First-principles data

According to HSE06@PBE, I-gold(I) bromide (biaxially strained by +2% in the (110) plane) has a computed Eg of 2.4 eV.

In experiments on FeNi (P4/mmm), the volume is 11.49 Å³/atom (diffraction). According to EAM (force field), tetrataenite (FeNi) (initial space group P4/mmm) has a mean atomic volume of 11 Å3/atom.

At the PBEsol level, Ge₃Si₂ (space group R3m, rhombohedral) shows a cell parameter a of 3.948 Å, a cell parameter along the c axis of 48.32 Å, a crystallographic density Dx of 4.186 g/cc, a ⟨dNN⟩ of 2.410 Å, a minimum distance from Si to its nearest neighbors of 2.395 Å and a longest Si–neighbour distance in the first coordination sphere of 2.415 Å.

According to r2SCAN, GaInTe₂ (space group I4/mcm, tetragonal) (biaxially strained by +1.2% in the (001) plane) has a lowest ω_opt(Γ) (< 0 if imaginary) of -36.33 1/cm.

At the MACE-MPA-0+D3(BJ) (machine-learned potential) level, TiSi₃O₈ (space group P2/m, monoclinic) shows a G_Hill of 185.0 GPa, a Young's modulus (Voigt–Reuss–Hill average) of 452.9 GPa, a νH of 0.224, a vL (polycrystal) of 11.09 km/s, a polycrystalline transverse sound velocity of 6.614 km/s and a Debye temperature derived from elastic moduli of 1068 K.

Experimentally, unstrained SiO2 (quartz, P3121) has a band gap of 9.0 eV (approximate). According to HSE06@PBE, low quartz (silica) (biaxially strained by -1.2% in the (0001) plane) has a computed Eg of 7.7 eV.

According to SevenNet-0 (machine-learned potential), SnIn₄Ag₂ (space group I4mm, tetragonal) (biaxially strained by +1.6% in the (100) plane) has a mean atomic volume of 25 Å3/atom.

At the PBEsol level, CoMn₂Li₂O₈ (space group C2/m, monoclinic) (remark: doubtful) shows a near-Fermi-level density of states (DOS, window half-width ≈ 0.4 eV) of 0.370 states/eV per atom, a spin polarization near EF of 70.05 % and a highest spin magnetic moment among all atomic sites of 2.245 μB.